compound & space group & case & theory & remark & top zone-centre optical mode [cm^-1] & lab value \\
\hline
WC-type VN & - & - & PBE & without LO-TO splitting & 583 & - \\
Pb2InAsO6 & #123 & - & MACE-MPA-0 (machine-learned potential) & without LO-TO splitting & 720 & - \\
bismuth arsenide BiAs & #160 & - & PET-OMAD-S (machine-learned potential) & without LO-TO splitting & 148 & - \\
Mg2CdSnO4 & Pm & - & rev-vdW-DF2 & without LO-TO splitting & 600 & - \\
MgSnN2 & R3m & - & r2SCAN & without LO-TO splitting & 679 & - \\
LuLiH2F2 & #160 & - & SevenNet-l3i5+D3(BJ) (machine-learned potential) & without LO-TO splitting & 1346 & - \\
CuPt-ordered InGaP2 & R3m & - & PET-OMat-S+D3(BJ) (machine-learned potential) & without LO-TO splitting & 354 & InGaP2 (alloy, F-43m): highest zone-centre phonon = 372 cm⁻¹ (infrared transmission) \\
trigonal Te & - & -1% biaxial strain in the (0001) plane & PBEsol & without LO-TO splitting & 125 & unstrained Te (hexagonal (trigonal) tellurium, P3121): highest zone-centre phonon = 141.1 cm⁻¹ (Raman) \\
zinc indium sulfide ZnIn2S4 & #82 & - & PBE+D3 & without LO-TO splitting & 327 & - \\
intermetallic FePd2Ni3 & #99 & - & EAM (force field) & without LO-TO splitting & 282 & - \\
titanium nitride TiN & - & at 12 GPa & LDA & without LO-TO splitting & 593 & - \\
delta′-NbN & #194 & +3% uniaxial strain along [0001], other dimensions held & MACE-MPA-0 (machine-learned potential) & without LO-TO splitting & 559 & - \\
Ga2AlN2Sb & #156 & - & SevenNet-0 (machine-learned potential) & without LO-TO splitting & 559 & - \\
GeSi2 & #119 & +1% uniaxial strain along [001] & PET-OMAD-S (machine-learned potential) & without LO-TO splitting & 471 & - \\
In2GaAlAs4 & Pmm2 & - & PBE & without LO-TO splitting & 327 & - \\
PtCoGeSi & #11 & - & MACE-MPA-0 (machine-learned potential) & without LO-TO splitting & 345 & - \\
Hg4SSe3 & #6 & - & SevenNet-0 (machine-learned potential) & without LO-TO splitting & 223 & - \\
ZnSiPSb & Pmm2 & - & PBE & without LO-TO splitting & 397 & - \\
HfSnSi2O8 & #119 & -3.6% biaxial strain in the (001) plane & PBE & without LO-TO splitting & 1030 & - \\
strontium lead niobium oxide Sr2PbNbO6 & #123 & - & WC & without LO-TO splitting & 741 & - \\
strontium zinc nitride Sr2ZnN2 & #139 & -1% biaxial strain in the (001) plane & PBE & without LO-TO splitting & 631 & - \\
zinc-blende GaN & - & - & r2SCAN & without LO-TO splitting & 551 & highest zone-centre phonon = 552 cm⁻¹ \\
CoNi3GeSi3 & #6 & - & MACE-MPA-0 (machine-learned potential) & without LO-TO splitting & 365 & - \\
Y2O2Se & #164 & +2% uniaxial strain along [0001] & PBE & without LO-TO splitting & 437 & - \\
hafnium zirconium oxide HfZrO4 & #115 & +1.5% biaxial strain in the (001) plane, other dimensions held & SevenNet-0 (machine-learned potential) & without LO-TO splitting & 601 & - \\
K2IBr & P4/mmm & - & r²SCAN+D4 & without LO-TO splitting & 142 & - \\
lead tin titanium oxide Pb2SnTiO6 & #25 & - & PBE & without LO-TO splitting & 771 & - \\
Ti3CN2 & #164 & - & PET-OMAD-S (machine-learned potential) & without LO-TO splitting & 676 & - \\
sodium lanthanum titanium oxide NaLaTi2O6 & #121 & +1.2% biaxial strain in the (001) plane & PBEsol & without LO-TO splitting & 810 & - \\
Ti3Ir3GeSi2 & #189 & - & MACE-MPA-0 (machine-learned potential) & without LO-TO splitting & 374 & - \\
intermetallic InAl2 & #139 & at 12 GPa & PBEsol & without LO-TO splitting & 338 & - \\
ReMoO6 & P4/mmm & - & LDA & without LO-TO splitting & 970 & - \\